DFT results

When hexagonal BaBr2 (uniaxially strained by -3% along [1-100]) is calculated with GW (G0W0@r2SCAN), the calculated lowest direct band-gap energy E_dir is 6.124 eV.
When ordered ZnSe0.5Te0.5 (I-42d) is calculated with DD-RSH-CAM, the calculated lowest direct band-gap energy E_dir is 2.458 eV. In the lab, ZnSe0.5Te0.5 (alloy, F-43m) shows a band gap of 2.12 eV.
When ordered In0.5Al0.25Ga0.25P0.75As0.25 (Cm) (-0.5% (010) biaxial strain) is calculated with SCAN, the calculated lowest direct band-gap energy E_dir is 1.385 eV.
We ran r2SCAN0 on AlBP2 (P-4m2) (uniaxially strained by -1.5% along [110]) and found that its calculated lowest direct band-gap energy E_dir is 2.311 eV.
We ran HSE06+D3(BJ) on As2Se3 (C2/m) and found that its calculated lowest direct band-gap energy E_dir is 1.035 eV. As measured, As2Se3 (phase not stated) has a smallest direct gap of 2.0 eV (single crystal, 300 K, optical absorption).
We ran HSE06 on RaPbWO6 (P312) and found that its calculated lowest direct band-gap energy E_dir is 2.584 eV.
When ordered In0.2Ga0.8P (R3m) (uniaxially strained by -2% along [0001]) is calculated with SG4, the calculated lowest direct band-gap energy E_dir is 1.013 eV.
We ran HSE06+D3(BJ) on tetradymite-type Bi2Te2Se and found that its calculated lowest direct band-gap energy E_dir is 0.380 eV. Experimentally, Bi2Te2Se (R-3m) has a band gap of 0.3 eV (kawazulite, rhombohedral tetradymite-type, single crystal, 295 K, infrared reflectance with Kramers-Kronig analysis).